Compound, Symmetry, Case, Method, Remark, Result, measured
MgCdZn2O4 (magnesium cadmium zinc oxide), "P3m1, trigonal", ε_biax = +1.5% in the (0001) plane, DFT (PBE), -, elastic strain energy 2.869 meV/atom; direction-averaged in-plane stress σip (positive for tension) 2.382 GPa, -
MgMnF4 (magnesium manganese fluoride), "P4/mmm, tetragonal", -, DFT (PBE), -, E_f -2.81 eV atom⁻¹, -
HfTiO4, Pmc21, -, DFT (PBEsol), doubtful, directional harmonic mean hole mass ⟨1/mh*⟩⁻¹ 3.663 m0, -
RbCsFCl, "P4mm, tetragonal", +1.5% axial strain in the [110] direction, SevenNet-l3i5 (machine-learned potential), -, mean atomic volume 35.9 A^3/atom, -
YB2 (yttrium boride), "P6/mmm, hexagonal", in the ScB2 lattice, PET-OMAD-S (machine-learned potential), -, "elastic stiffness coefficient c44 272.9 GPa; νH 0.214; speed of sound (longitudinal, polycrystalline) 9.211 km s⁻¹; speed of sound (shear waves, polycrystal) 5.555 km s⁻¹; θD from elastic constants 853.7 K", -
rutile TiO2, "P42/mnm, tetragonal", -, DFT-LDA, -, lowest q = 0 optical phonon frequency ν_opt (minus sign if imaginary) 94.70 cm⁻¹, -
ScInN2 (scandium indium nitride), "P3m1, trigonal", -, r2SCAN meta-GGA, -, effective mass of electrons 0.22 m0, -
δ-TaN, -, -, DFT (PBEsol), without LO-TO splitting, ω_max(Γ) 409 cm⁻¹, -
In4Se3S, "P3m1, trigonal", -, PET-OMAD-S+D3(BJ) (machine-learned potential), -, elastic stiffness coefficient c44 12.26 GPa; νH 0.294, -
Ba2HfTiO6 (barium hafnium titanium oxide), "Pmm2, orthorhombic", 3 GPa, HSE03, -, calculated minimum direct energy gap 3.987 eV, -
Ga3ScO6 (gallium scandium oxide), "R3, rhombohedral", -, GFN1-xTB (tight binding), without LO-TO splitting, ω_max(Γ) 591 cm⁻¹, -
BN, "Fmm2, orthorhombic", -, GW (G₀W₀@PBE), -, calculated minimum direct energy gap 6.230 eV, "BN (hexagonal layered, P63/mmc): smallest direct gap 6.36 eV (film, 300 K, photocurrent excitation spectroscopy)"
Cd7HgSe8 (cadmium mercury selenide), "Cm, monoclinic", -, SevenNet-0 (machine-learned potential), -, bulk modulus K 44 GPa, -
Sn2Ge3Si3, "Cm, monoclinic", +1% axial strain along [100] at fixed cross-section, DFT (PBE), -, mean density of states in a window of roughly ±0.2 eV centred on EF 0.041 states/eV per atom; elastic strain energy 0.921 meV/atom; uniaxial stress σ (positive in tension) 1.255 GPa, -
CdO (cadmium oxide), "Fm-3m, cubic", -, r2SCAN+rVV10, -, mean atomic volume 13.0 A^3/atom, volume 12.94 Å³/atom (diffraction)
SnSi2Ge3, "Imm2, orthorhombic", -0.5% axial strain in the [001] direction, HSE06@PBE, -, calculated minimum direct energy gap 1.161 eV, -
NaLiClBr, R3m, -2.25% uniaxial strain along [0001], PBE+D3(BJ), -, effective mass of electrons 0.39 m0, -
W-Mo compound WMo2, "Fmmm, orthorhombic", -, DFT (PBEsol), without LO-TO splitting, ω_max(Γ) 241 cm⁻¹, -
Al6Mg4O12S, "I-43m, cubic", -, r2SCAN meta-GGA, doubtful: it includes the strain energy of another functional's geometry, E_f -3.13 eV atom⁻¹, -
Cu2HgSiTe4, Aem2, -, WC, doubtful: it includes the strain energy of another functional's geometry, E_f -0.04 eV atom⁻¹, -
Ta3PtSi4 (tantalum platinum silicide), "Pm, monoclinic", -, DFT (PBEsol), -, density ρ 11.71 g/cm3; mean nearest-neighbour (NN) spacing 2.471 Å; lattice constant a 5.043 Å; b lattice parameter 3.877 Å; unit-cell parameter c 6.242 Å; angle between the a and c axes of the conventional cell 98.83 deg, -
GaInAsSb, "R3m, rhombohedral", ε_biax = +1.5% in the (0001) plane, DFT-LDA, -, lattice constant a 4.332 Å; unit-cell parameter c 20.97 Å; density ρ 5.572 g/cm3; mean nearest-neighbour (NN) spacing 2.602 Å; shortest As–neighbor distance in the first coordination shell 2.588 Å; longest As–neighbour distance in the first coordination sphere 2.609 Å, -
HfTi2Ta2N5 (hafnium titanium tantalum nitride), "R3m, rhombohedral", -, DFT (PBE), -, density ρ 11.15 g/cm3; mean nearest-neighbour (NN) spacing 2.181 Å; lattice constant a 3.093 Å; unit-cell parameter c 38.07 Å; mean distance between the tantalum site and the 6 closest atoms 2.207 Å, -
Al4P2BiSb, "Pmm2, orthorhombic", +2.4% axial strain along [010] at fixed cross-section, DFT (PBEsol), doubtful: the gap is so narrow that the bands may be crossed or inverted, calculated minimum direct energy gap 0.101 eV, -
hcp Hf, P63/mmc, -0.75% biaxial strain in the (10-10) plane, DFT (PBEsol), without LO-TO splitting, ω_max(Γ) 113 cm⁻¹, -
zinc-blende BP, F-43m, +0.75% biaxial strain in the (001) plane, r2SCAN+D3(BJ)-ATM, -, mean atomic volume 11.7 A^3/atom, unstrained BP (F-43m): volume 11.77 Å³/atom (diffraction)
PbWO5, I4mm, -, CHGNet 0.3.0 (machine-learned potential), without LO-TO splitting, ω_max(Γ) 933 cm⁻¹, -
Mn-Co-Pt compound Mn3Co3Pt2, "P4mm, tetragonal", +2.4% axial strain in the [110] direction, DFT (PBE), not the ground state, lattice constant a 3.847 Å; unit-cell parameter c 7.284 Å; density ρ 11.27 g/cm3; mean nearest-neighbour (NN) spacing 2.574 Å; shortest Mn–neighbor distance in the first coordination shell 2.574 Å; longest Mn–neighbour distance in the first coordination sphere 2.818 Å, -
cubic ZrBaO3, "Pm-3m, cubic", -, DFT-LDA, -, calculated minimum direct energy gap 3.324 eV, "smallest direct gap 4.86 eV (cubic perovskite, UV-visible transmittance)"
anti-CdI2-type Ta2C, -, 20 GPa, DFT (PBE), -, ΔV/V0 -6.481 %, -
SnTiO3 (tin titanium oxide), "Amm2, orthorhombic", 5 GPa, DFT (PBEsol), -, calculated VBM–CBM gap 1.00 eV, "SnTiO3 (R-3) at ambient pressure: band gap 1.82 eV (powder, diffuse reflectance)"
α-AlLiO2, "R-3m, rhombohedral", -0.5% axial strain in the [0001] direction, DFT (PBE), -, mean atomic volume 8.2 A^3/atom, unstrained AlLiO2 (P41212): volume 10.52 Å³/atom (diffraction)